Computed values

Formula, Symmetry, Case, Functional, Remark, Calculated min. direct gap [eV], observed
PbAl2ZrO6, "Imm2, No. 44", -, r2SCAN meta-GGA, -, 3.570, -
ordered In0.5Al0.5As0.5Sb0.5, "Pmm2, No. 25", -, SCAN, -, 0.390, -
ordered In0.125Ga0.875N, "P3m1, No. 156", -, LAK, -, 1.653, -
ordered Cd0.5Zn0.5Te, "I-42d, No. 122", -, HSE06@PBE, -, 1.517, -
Y3AlO6, "Cm, No. 8", -1.2% biaxial strain parallel to (001), HSE06@PBE, -, 5.711, -
Zn4SSe3, Cm, -, r2SCAN meta-GGA, -, 2.093, -
LiGaSTe, "R3m, No. 160", -, DFT (PBE), -, 1.586, -
BiSb, "R3m, No. 160", -, HSE06 hybrid DFT, doubtful: the gap is so narrow that the bands may be crossed or inverted, 0.521, -
ordered In0.8Al0.2P0.2As0.8, "Cm, No. 8", -, mBJ, -, 1.019, -
HfI4, P2/c, -, HSEsol, -, 2.838, -
ordered InGa0.5Al0.5O3, "P-6m2, No. 187", "[0001] axis strained by +3%, remaining dimensions unchanged", HSE06@PBE, -, 3.212, -
MgGeO3, "C2/m, No. 12", uniaxial strain ε = +1.5% along [100], HSE06@PBE, -, 4.507, "unstrained MgGeO3 (Pbca): optical gap 5.68 eV (polycrystal, 295 K, diffuse reflectance)"
In3GaSe2S2, P3m1, +1.5% biaxial strain in the (0001) plane, DFT-LDA, -, 0.361, -
spinel MgAl2S4, -, -, PBE0@PBE, -, 4.204, "MgAl2S4 (Pnma): optical gap 4.33 eV (at 13 K, by optical absorption, on a single crystal)"
Rb4TiPtF12, P-3m1, -, DFT (PBEsol), -, 2.732, -
BeCd2S2Se, "P3m1, No. 156", -, HSE06 hybrid DFT, -, 2.522, -
ordered GaP0.25As0.75, "Pm, No. 6", pressure: 1.5 GPa, PBE+D3, -, 0.985, "GaP0.25As0.75 (alloy, F-43m): band gap 1.72 eV (film, photoluminescence)"
ordered Sn0.5Si0.5O2, "P21, No. 4", -, DFT (PBE), -, 3.075, -
AgO4I, I-42m, +1% biaxial strain in the (001) plane, DFT-LDA, -, 0.715, -
HfZr2TiO8, P-4m2, at 16 GPa, r2SCAN+rVV10, -, 2.766, -
TaNbV2O10, Pm, -, DFT (PBEsol), -, 1.886, -
In4Al2P3Sb3, "P3m1, No. 156", -, PBE0, -, 0.884, -
ZrPtS2Se2, -, 2D sheet, optB88-vdW, -, 0.792, -
monoclinic WO3, P21/c, "+2% biaxial strain in the (001) plane, other dimensions held", HSE06@PBE, -, 2.874, "unstrained WO3 (P21/c): smallest direct gap 3.5 eV (direct optical gap, photoelectrochemical)"
Sn3SiO8, P2, on the lattice of Sn3GeO8, HSE06@PBE, -, 2.971, -
As2Te3, -, "2D sheet, uniaxially strained by +1.5% along a shortest lattice vector", DFT (PBE), -, 0.862, -
CsKSnCl6, "F-43m, No. 216", uniaxial strain ε = -1.6% along [001], rev-vdW-DF2, -, 1.988, -
ordered Sc0.5Al0.5N, "P3m1, No. 156", pressure: 5 GPa, GW (G0W0 from PBE), -, 4.585, -
ordered Ge0.2Si0.8, "R3m, No. 160", uniaxial strain ε = +3% along [0001], SCAN, -, 1.706, -
ordered In0.25Ga0.75Te, "P3m1, No. 156", -, PBE+D3(BJ), -, 0.273, -
ordered GeS0.5Te0.5, "Cm, No. 8", -1.5% biaxial strain parallel to (100), GLLB-SC, -, 0.670, -
NaI, "Pm-3m, No. 221", -, DFT (PBEsol), -, 2.773, NaI (Fm-3m): band gap 5.9 eV (at an uncertain temperature)